compound & space group & case & lab value & method & remark & result \\
\hline
trigonal intermetallic RhNi4Al5 & P3m1, no. 156 & P = 2 GPa & - & r2SCAN & - & lattice constant a 2.730 Å; lattice constant c 19.72 Å; density 6.168 g/cm³; mean distance to the nearest neighbour 2.424 Å; mean distance from the Rh site to its 12 nearest neighbours 2.644 Å \\
rhombohedral Ba2CoB2O6 & R-3m, no. 166 & under biaxial strain of +2.4% in the (0001) plane & - & mBEEF & doubtful: the average over energy may be far from the value at the Fermi level itself, and can even change the other way & density of states within about 0.4 eV of the Fermi level 0.254 states/eV per atom \\
hexagonal intermetallic LaZnIn & P63mc, no. 186 & - & - & PET-MAD-S 1.6 (machine-learned potential) & - & formation energy -0.60 eV per atom \\
tetragonal Sr4PBiS & I4mm, no. 107 & P = 1 GPa & - & r2SCAN & - & calculated smallest direct gap 1.016 eV \\
α-Sr2VO4 & - & under biaxial strain of -0.75% in the (001) plane & unstrained Sr2VO4 (tetragonal K2NiF4-type, I4/mmm): a = 3.835, c = 12.565 Å (ceramic, powder diffraction) & r2SCAN & - & lattice constant a 3.770 Å; lattice constant c 12.81 Å; density 5.293 g/cm³; mean distance to the nearest neighbour 2.099 Å; shortest distance from Sr to its first shell of neighbours 2.502 Å; longest distance from Sr to its first shell of neighbours 2.669 Å \\
HBr phase III & Cmc21, no. 36 & under biaxial strain of +2.4% in the (001) plane & - & r2SCAN+D3(BJ) & - & hole mass (harmonic mean over directions) 1.319 m_e; energy relative to the unstrained cell 0.542 meV/atom; mean in-plane stress, positive in tension 0.219 GPa \\
orthorhombic Ca2LaPt2PdCd3 & Amm2, no. 38 & - & - & r2SCAN & - & density of states within about 0.2 eV of the Fermi level 0.468 states/eV per atom \\
trigonal intermetallic Ir2Co7Ni & P3m1, no. 156 & P = 20 GPa & - & PBEsol & - & lattice constant a 2.511 Å; lattice constant c 19.48 Å; density 13.36 g/cm³; mean distance to the nearest neighbour 2.389 Å; shortest distance from Ir to its first shell of neighbours 2.511 Å; longest distance from Ir to its first shell of neighbours 2.529 Å \\
triclinic intermetallic Sc2HfZr2Co2 & P1, no. 1 & +2% uniaxial deformation along [100] & - & r2SCAN & - & longest distance from Zr to its first shell of neighbours 2.778 Å; mean transverse strain -0.652 % \\
cubic intermetallic CrZn12 & Im-3, no. 204 & - & - & PBEsol & not the ground state; without LO-TO splitting & highest zone-center phonon 255 cm⁻¹ \\
Sn2PtTe6 & P-3m1 & - & - & HSEsol & - & calculated band gap 0.00 eV \\
TaMo2Pt2Al4 & C222 & at 4 GPa & - & HSE06 & - & density of states within about 0.2 eV of the Fermi level 0.520 states/eV per atom \\
monoclinic GeS3 & P21/m, no. 11 & P = 1.5 GPa & GeS3 (amorphous) at ambient pressure: density 2.5 g/cm³ & r2SCAN+rVV10 & - & density 3.446 g/cm³; mean distance to the nearest neighbour 2.181 Å; mean distance from the Ge site to its 4 nearest neighbours 2.544 Å \\
tetragonal intermetallic Ti2Co4AlCu & P4/mmm, no. 123 & P = 10 GPa & - & PBEsol & - & volume 11.1 Å³ per atom \\
orthorhombic In5N2Sb3 & Imm2, no. 44 & -0.8% uniaxial deformation along [010] & - & PBEsol & - & volume 23.0 Å³ per atom \\
hexagonal zirconium aluminum silicide (Zr6AlSi) & P-6m2, no. 187 & - & - & HSE06 & doubtful: it includes the strain energy of another functional's geometry & formation energy -0.34 eV per atom \\